compound & symmetry & case & method & remark & formation energy [eV per atom] & observed \\
\hline
InS & Fm-3m & - & MACE-MPA-0 (machine-learned potential) & - & -0.4 & InS (Pnnm): formation enthalpy = -0.7 eV/atom (298 K, thermochemical tables) \\
Sc₂AsS & R3̄m & - & MS2 & doubtful: it includes the strain energy of another functional's geometry & -1.7 & - \\
Pt₂Ni & I4/mmm & - & r²SCAN & - & -0.1 & - \\
Ag₂AlGaO₄ & P6̄m2 & superlattice with 2/2 periodicity & PBEsol & - & -1.7 & - \\
YIrAs & I4₁md & - & SCAN & doubtful: it includes the strain energy of another functional's geometry & -1.2 & - \\
CrFeIrPt & Pmm2 & 2 + 2 superlattice & MACE-MPA-0 (machine-learned potential) & not the ground state & -0.2 & - \\
TaNi₂Pd & Pmmn & - & PBEsol & - & -0.4 & - \\
VCrB₂ & C2/m & superlattice with 4/4 periodicity & PBEsol & - & -0.7 & - \\